First-principles data

WZr2Mo2C5 (R3m) | r²SCAN | volume: 11.4 Å³/atom
AuIn3Bi3 (I4mm) | r²SCAN | volume: 27.3 Å³/atom
UO2Br (Cmcm, orthorhombic) | vdW-DF2 | volume: 22.5 Å³/atom [experiment: volume 20.63 Å³/atom (diffraction)]
Br (Cmce), at 4 GPa | r2SCAN+D3(BJ) | volume: 26.1 Å³/atom [experiment: Br (Cmce) at ambient pressure: volume 32.57 Å³/atom (123 K, diffraction)]
C7H8O2Se (P-1, triclinic) | rVV10 | volume: 9.9 Å³/atom
Y4Hf3 (I4/mmm, tetragonal), +1% biaxial strain in the (001) plane | GGA-PBEsol | volume: 26.4 Å³/atom
Cs2NaSbO4 (I-4, tetragonal), at 1.5 GPa | GGA-PBEsol | volume: 20.5 Å³/atom
Y2Cr2C3 (C2/m, monoclinic), +1% biaxial strain in the (001) plane | GGA-PBEsol | volume: 13.2 Å³/atom
C2H6Cd (P21/c) | rVV10 | volume: 10.4 Å³/atom [experiment: volume 11.16 Å³/atom (150 K, diffraction)]
Rb2ZnGeSe4 (P42/mcm, tetragonal) | BEEF-vdW | volume: 29.4 Å³/atom
SrPd2GaAl (I-4m2, tetragonal) | r²SCAN | volume: 20.2 Å³/atom
chalcopyrite AgInTe2 | MACE-MPA-0 (machine-learned potential) | volume: 35.1 Å³/atom [experiment: volume 33.02 Å³/atom (diffraction)]
Ne (Fm-3m, cubic) | PET-OMat-S+D3(BJ) (machine-learned potential) | volume: 20.2 Å³/atom
W2S3Se (R3m), R3m order with 20% unlike pairs | r2SCAN+D3(BJ) | volume: 18.6 Å³/atom
Ti2TaCu3 (Cmmm) | PET-MAD-S 1.6 (machine-learned potential) | volume: 14.1 Å³/atom
InLiS (R-3m, rhombohedral) | PET-OMat-S (machine-learned potential) | volume: 25.2 Å³/atom
YLuAl2O6 (P-3m1, trigonal) | GGA-PBEsol | volume: 11.5 Å³/atom
namansilite (NaMnSi2O6), spins alternating (001) planes | r²SCAN | volume: 10.6 Å³/atom [experiment: NaMnSi2O6 (C2/c): volume 10.60 Å³/atom (diffraction)]
MoNi9As2 (P4/mmm, tetragonal), +3.6% biaxial strain in the (110) plane | GGA-PBEsol | volume: 11.8 Å³/atom
Pb2Mo2NO5 (P4/mmm, tetragonal) | vdW-DF3-opt1 | volume: 12.6 Å³/atom
MnNi5Ga6 (Immm, orthorhombic), -2% biaxial strain in the (001) plane | HSE (remark: not the ground state; doubtful: it relaxed to a cell whose proportions differ from the given one's by over 8%) | volume: 12.3 Å³/atom
Fe3Zn (Fm-3m, cubic) | GGA-PBEsol | volume: 11.6 Å³/atom
CN (P63mc, hexagonal) | MS-PBEl | volume: 6.4 Å³/atom
Pb3S2Te (P-3m1, trigonal), P3m1 order with 17% unlike pairs | MACE-MPA-0 (machine-learned potential) | volume: 29.8 Å³/atom